With hybrid DFT (HSE06), we obtain for antimony on the tellurium site (next to 4 Hg) in orthorhombic ordered Mg0.2Cd0.4Hg0.4Te (F222) (1 in 15) a calculated maximum gap around the Fermi energy of 0.803 eV and a calculated energy gap between occupied and unoccupied states of 0.000 eV. With DFT (r2SCAN), we obtain for selenium on the lithium site in α-lithium oxide (1 in 16) a calculated maximum gap around the Fermi energy of 2.682 eV and a calculated energy gap between occupied and unoccupied states of 0.289 eV. When undoped Li2O (Fm-3m) is measured, the band gap is 8.0 eV. With hybrid DFT (HSE06), we obtain for a neutral missing aluminum atom in orthorhombic SnAl2O4 (Ama2) (42-atom cell) a calculated maximum gap around the Fermi energy of 2.155 eV, a calculated energy gap between occupied and unoccupied states of 1.513 eV, a total spin magnetic moment of the cell of 1 Bohr magnetons and a highest spin magnetic moment among all atomic sites of 0.179 Bohr magnetons. With EV93, we obtain for orthorhombic Y3SbO7 (Cmcm) a calculated maximum gap around the Fermi energy of 3.691 eV and a calculated energy gap between occupied and unoccupied states of 3.691 eV. With DFT (r2SCAN), we obtain for oxygen on the nitrogen site (site 3 of 4) in monoclinic InAl2N2P (Cm) (1 in 12) a calculated maximum gap around the Fermi energy of 0.342 eV and a calculated energy gap between occupied and unoccupied states of 0.000 eV. With hybrid DFT (HSE06), we obtain for rhombohedral ScTl2InBr6 (R3) a calculated maximum gap around the Fermi energy of 3.459 eV and a calculated energy gap between occupied and unoccupied states of 3.459 eV. With r²SCAN+D3(BJ), we obtain for Al substituting for Te in TeO3 (R-3c) (1 in 8) a calculated maximum gap around the Fermi energy of 1.596 eV and a calculated energy gap between occupied and unoccupied states of 0.000 eV. Experimentally, undoped TeO3 (VF3-type rhombohedral (phase I, beta-TeO3), R-3c) has a band gap of 3.25 eV (powder). Calculations on iodine on the selenium site (3-fold site) in a sheet of hafnium triselenide (HfSe3) (1 in 48) with DFT (LDA) yield a calculated maximum gap around the Fermi energy of 0.309 eV and a calculated energy gap between occupied and unoccupied states of 0.000 eV. With DFT (PBEsol), we obtain for a neutral missing oxygen atom (site 1 of 3) in orthorhombic ordered Ba0.5Sr0.5Al2O4 (Imm2) (28-atom cell) a calculated maximum gap around the Fermi energy of 3.099 eV and a calculated energy gap between occupied and unoccupied states of 3.099 eV. With hybrid DFT (HSE06), we obtain for a neutral missing germanium atom in clinopyroxene NaInGe2O6 (40-atom cell) a calculated maximum gap around the Fermi energy of 3.014 eV and a calculated energy gap between occupied and unoccupied states of 3.014 eV. Calculations on trigonal Ba3Ti2PbO9 (P-3m1) with PBEsol0 yield a calculated maximum gap around the Fermi energy of 4.211 eV and a calculated energy gap between occupied and unoccupied states of 4.211 eV. With PBEsol0, we obtain for α-copper(II) orthovanadate a calculated maximum gap around the Fermi energy of 3.493 eV, a calculated energy gap between occupied and unoccupied states of 3.493 eV and a highest spin magnetic moment among all atomic sites of 0.764 Bohr magnetons. In experiments on it, the band gap is 2.18 eV (powder, diffuse reflectance).